Compound  Space group  Case  Theory  Remark  Result  experiment
(100)-oriented Ta₇Mo surface  I4/mmm  11.5 Å slab  SevenNet-0 (machine-learned potential)  -  surface energy 2.4 J/m2  -
B1 PbS  -  Ta_Pb, on 1 of 16 sublattice sites  r2SCAN  -  substitution energy 2.0 eV  -
Sr₂PdIn₂Sn₄  I4/mmm  -  SG4  -  computed band gap 0.0 eV  -
(110)-oriented W₂MoGe₃Si₃ surface  I4mm  9.2 Å slab  PET-OMAD-S (machine-learned potential)  -  surface energy 1.9 J/m2  -
rhombohedral LaGaO3  R-3c  Hg substituting for Ga, 1 in 6  r2SCAN+D3(BJ)-ATM  -  net spin moment of the cell 1 μB; largest spin moment on one atom 0.225 μB  -
Sr2NH  P-3m1  -  RS-DDH  -  computed band gap 3.0 eV  -
ordered In₀.₇₅Ga₀.₂₅S  P2/m  Se_S (site 1 of 4), on 1 of 16 sublattice sites  DD-RSH-CAM  -  computed widest gap near the Fermi level 2.425 eV; computed gap between filled and empty levels 2.425 eV  -
Ti₅NbCN₅  P3m1  V_C (q = 0), supercell size: 48 atoms  r2SCAN  -  mean outward shift of the defect site's first shell of neighbours 0.081 Å; largest shift of a host atom 0.123 Å  -
L12 FePd₃  -  Cd_Fe, on 1 of 8 sublattice sites  HSE06  doubtful: it includes the strain energy of another functional's geometry  substitution energy -0.1 eV  -
Zr₄Co  Ibam  -  EAM (force field)  without LO-TO splitting  highest zone-center phonon 251 cm-1  -
stannite-type Cu₂CdSnSe₄  -  Fe_Sn, on 1 of 4 sublattice sites  HSE06  -  computed widest gap near the Fermi level 0.615 eV; computed gap between filled and empty levels 0.000 eV; net spin moment of the cell 4 μB; largest spin moment on one atom 3.770 μB  undoped Cu2CdSnSe4 (I-42m): band gap = 0.89 eV
Sb₄SiSe₂S₆  R3m  -  MS2  -  electron effective mass 0.31 m_e  -
LiTiIrSi  F4̄3m  V_Si (q = 0), supercell size: 64 atoms  r2SCAN  -  mean outward shift of the defect site's first shell of neighbours -0.008 Å; largest shift of a host atom 0.110 Å  -
AuAlGeSe₄  C2  -  HSE06  -  volume 25 Å³/atom  -
(110)-oriented ScPt₂Zn surface  P4/mmm  7.0 Å slab  r2SCAN  -  mean distance to the nearest neighbour 2.681 Å; distance between the film's outermost nuclei 4.806 Å; shortest distance between two atoms 2.600 Å  -
(0001)-oriented Mg₃BN₃ surface  P6₃/m  8.9 Å slab  HSE06  -  computed band gap 3.1 eV  -
BaScP2O8  P-3m1  -  r2SCAN  -  density of states within about 0.4 eV of the Fermi level 0.671 states/eV per atom  -
Ga₅AlSb₆  Pmm2  Zn_Ga (site 2 of 3), on 1 of 10 sublattice sites  HSE06  -  substitution energy 0.6 eV  -
ThNAt  P4/nmm  atomically thin sheet, number of layers: 3  optB86b-vdW  -  electron affinity 3.1 eV  -
(010)-oriented NiV₂O₆ surface  Amm2  10.7 Å slab  HSE06  -  ionization potential 8.6 eV  -
(101)-oriented Fe₄Rh₅Cu surface  P4/mmm  5.8 Å slab  r2SCAN+rVV10  -  magnetic moment 1.9 μB/atom  -
(100)-oriented Ti₂Au₃ surface  P4/nmm  10.1 Å slab  MACE-MPA-0 (machine-learned potential)  -  surface energy 1.5 J/m2  -
(110)-oriented HfAuCuZn surface  F4̄3m  4.5 Å slab  r2SCAN  -  density of states within about 0.2 eV of the Fermi level 0.539 states/eV per atom  -
LaYRu₂Zn  Cm  Hf_Y, on 1 of 6 sublattice sites  vdW-DF-C09  doubtful: it includes the strain energy of another functional's geometry  substitution energy 0.2 eV  -